Computed values

When C1 Si1 Sn3 (Ima2) is calculated with PET-OMAD-S (machine-learned potential) (remark: without LO-TO splitting), the highest optical phonon frequency at Γ is 856 cm^-1.
We ran PET-OMat-S (machine-learned potential) on Ag6 Ni1 (R-3m) (remark: without LO-TO splitting) and found that its highest optical phonon frequency at Γ is 163 cm^-1.
We ran PET-OMat-S (machine-learned potential) on Co1 Pd1 Rh1 Zr1 (Pmmm) (remark: without LO-TO splitting) and found that its highest optical phonon frequency at Γ is 219 cm^-1.
When Ba2 Fe1 O6 Pb1 (Fm-3m) is calculated with CHGNet 0.3.0 (machine-learned potential) (remark: not the ground state; without LO-TO splitting), the highest optical phonon frequency at Γ is 634 cm^-1.
When Fe1 Mn2 Si1 (F-43m) is calculated with PBEsol (remark: doubtful; without LO-TO splitting), the highest optical phonon frequency at Γ is 365 cm^-1.
We ran PBEsol on fluorite-type titanium dihydride (uniaxial strain ∥ [110]: -1%) (remark: doubtful: the cells may differ in a second way, such as a distortion that only some of them made, so their differences needn't come from the stated change; without LO-TO splitting) and found that its highest optical phonon frequency at Γ is 1338 cm^-1.
We ran HSE06 on Co3 Cu1 W2 (R-3m) (remark: without LO-TO splitting) and found that its highest optical phonon frequency at Γ is 414 cm^-1.
When C2 Cr2 Mo1 V1 (Pm) is calculated with SevenNet-l3i5 (machine-learned potential) (remark: without LO-TO splitting), the highest optical phonon frequency at Γ is 661 cm^-1.
When Al2 Ge2 In1 Pt1 Sr3 (Amm2) is calculated with PET-OMAD-S (machine-learned potential) (remark: without LO-TO splitting), the highest optical phonon frequency at Γ is 282 cm^-1.
We ran PET-OMat-S (machine-learned potential) on Al1 Mo7 (Fm-3m) (remark: without LO-TO splitting) and found that its highest optical phonon frequency at Γ is 324 cm^-1.
We ran PBEsol on TiW2Cu (P4mm) (remark: without LO-TO splitting) and found that its highest optical phonon frequency at Γ is 275 cm^-1.
We ran PET-OMat-S (machine-learned potential) on Co5 Ni1 Pt2 (R3m) (remark: without LO-TO splitting) and found that its highest optical phonon frequency at Γ is 276 cm^-1.
When Ag2 Al1 Ga4 In1 La2 (Pmm2) is calculated with HSE06 (remark: without LO-TO splitting), the highest optical phonon frequency at Γ is 262 cm^-1.
We ran EAM (force field) on Ag8 Co1 (I4/mmm) (remark: not the ground state; without LO-TO splitting) and found that its highest optical phonon frequency at Γ is 168 cm^-1.
When carbon dioxide (P4_2/mnm) (2 GPa) is calculated with r²SCAN+D3(BJ) (remark: without LO-TO splitting), the highest optical phonon frequency at Γ is 2375 cm^-1. Experimentally, CO2 (alpha-CO2 (cubic), Pa-3) has a highest zone-centre phonon of 2344 cm⁻¹ (film, 65 K, infrared transmission spectroscopy).
When CABB (Fm-3m) (+2.4% equibiaxial strain in (001), other strain components zero) is calculated with PBEsol (remark: without LO-TO splitting), the highest optical phonon frequency at Γ is 162 cm^-1. When unstrained Cs2AgBiBr6 (Fm-3m) is measured, the highest zone-centre phonon is 175 cm⁻¹ (single crystal, Raman spectroscopy at 532 nm).
When Al1 B4 Mn2 Mo1 (Pmmm) is calculated with MACE-MPA-0 (machine-learned potential) (remark: without LO-TO splitting), the highest optical phonon frequency at Γ is 829 cm^-1.
We ran PBEsol on InAlPSb (P2221) (remark: without LO-TO splitting) and found that its highest optical phonon frequency at Γ is 369 cm^-1.
We ran HSE06 on In2O2Te (I4/mmm) (remark: without LO-TO splitting) and found that its highest optical phonon frequency at Γ is 560 cm^-1.
We ran PBEsol on Sr6SiGeO2 (P4/mmm) (remark: without LO-TO splitting) and found that its highest optical phonon frequency at Γ is 375 cm^-1.
When Ag1 Bi2 Ca1 (P4/nmm) is calculated with PET-MAD-S 1.6 (machine-learned potential) (remark: without LO-TO splitting), the highest optical phonon frequency at Γ is 157 cm^-1.
When C6H9AlF3NO (P2_1/c) is calculated with rVV10 (remark: without LO-TO splitting), the highest optical phonon frequency at Γ is 3553 cm^-1.
We ran PET-OMAD-S+D3(BJ) (machine-learned potential) on C16H4I4N4 (P-1) (remark: without LO-TO splitting) and found that its highest optical phonon frequency at Γ is 3076 cm^-1.
We ran rVV10 on S2 Se2 Sn1 Ti1 (C2/m) (remark: without LO-TO splitting) and found that its highest optical phonon frequency at Γ is 307 cm^-1.